Calculated properties

We ran r²SCAN on Pb2SSnTe2 in #156 (-0.8% biaxial strain in the (0001) plane) (remark: without LO-TO splitting) and found that its highest-frequency Γ mode without LO–TO splitting is 181 cm⁻¹.
When S2Sr in #71 is calculated with PBEsol (remark: without LO-TO splitting), the highest-frequency Γ mode without LO–TO splitting is 465 cm⁻¹. In experiments on S2Sr (C2/c), the highest zone-centre phonon is 474 cm⁻¹ (nanostructure, Raman).